PBE predicts that ordered HgTe₀.₂₅Se₀.₇₅ in P4̄3m has an average volume per atom of 33 Å^3/atom. PBEsol gives Cu₃Bi in Fm3̄m an average volume per atom of 16 Å^3/atom. CHGNet 0.3.0 (machine-learned potential) gives CsBiF₄ in R3̄m (at 1.5 GPa) an average volume per atom of 20 Å^3/atom. PBE gives MnGa₄ in Im3̄m (+2.4% biaxial strain in the (001) plane) an average volume per atom of 18 Å^3/atom. PBEsol gives TaIrO₄ in P2₁/c (at 15 GPa) an average volume per atom of 10 Å^3/atom. PET-OMat-S (machine-learned potential) predicts that alpha-NaFeO2-type LiNiO₂ (+0.75% biaxial strain in the (0001) plane) has an average volume per atom of 9 Å^3/atom. As measured, unstrained LiAlO2 (P41212) has a volume of 10.52 Å³/atom (diffraction). PBEsol gives alpha-LiAlO2 in R-3m (+1% biaxial strain in the (11-20) plane) an average volume per atom of 8 Å^3/atom. As measured, NaPb (I41/acd) has a volume of 31.04 Å³/atom (diffraction). PBE predicts that NaPb in P4/mmm has an average volume per atom of 29 Å^3/atom. CHGNet 0.3.0 (machine-learned potential) gives Ni₂TeO in P4/mmm (remark: not the ground state) an average volume per atom of 14 Å^3/atom. LDA gives ordered Ta₀.₁₂₅Nb₀.₈₇₅N in Fmm2 an average volume per atom of 11 Å^3/atom. LDA gives ordered Sn₁.₅Ge₀.₅C in P3m1 an average volume per atom of 19 Å^3/atom. PET-OMAD-S (machine-learned potential) gives In₄GaAs₃N₈ in P3m1 an average volume per atom of 14 Å^3/atom. PBEsol gives ordered SrHf₀.₅Zr₀.₅O₃ in Pmm2 (at 9 GPa) an average volume per atom of 13 Å^3/atom. LDA predicts that CuCo₂BiO₄ in C2/m (at 10 GPa) has an average volume per atom of 10 Å^3/atom. As measured, unstrained HfO2 (P21/c) has a volume of 11.53 Å³/atom (diffraction). r2SCAN predicts that monoclinic HfO₂ in P2₁/c (+2.4% biaxial strain in the (001) plane) has an average volume per atom of 12 Å^3/atom. PBEsol gives InSe in Pnnm an average volume per atom of 26 Å^3/atom. In experiments on CoSn2 (I4/mcm), the volume is 18.42 Å³/atom (diffraction). PBE predicts that CoSn₂ in I4/mcm has an average volume per atom of 19 Å^3/atom. Experimentally, unstrained ScCuO2 (P63/mmc) has a volume of 12.78 Å³/atom (11 K, diffraction). PBEsol gives hexagonal delafossite ScCuO₂ (+1.2% biaxial strain in the (10-10) plane) an average volume per atom of 13 Å^3/atom. PBE gives Ga4Bi3P in P-43m an average volume per atom of 30 Å^3/atom. In the lab, CdTe (F-43m) shows a volume of 34.01 Å³/atom (diffraction). LDA predicts that wurtzite CdTe in P63mc has an average volume per atom of 33 Å^3/atom. PET-OMat-S (machine-learned potential) predicts that NiCu₄Zn₅ in P4/mmm (+0.8% biaxial strain in the (001) plane) has an average volume per atom of 13 Å^3/atom. GFN1-xTB (tight binding) predicts that ordered Si₀.₅Sn₀.₅ in C2/c (-1% biaxial strain in the (001) plane) has an average volume per atom of 27 Å^3/atom. PBEsol+U gives BaMgHfTiO₆ in F4̄3m an average volume per atom of 13 Å^3/atom. PBEsol predicts that Co₂AgCu in P6̄m2 has an average volume per atom of 12 Å^3/atom.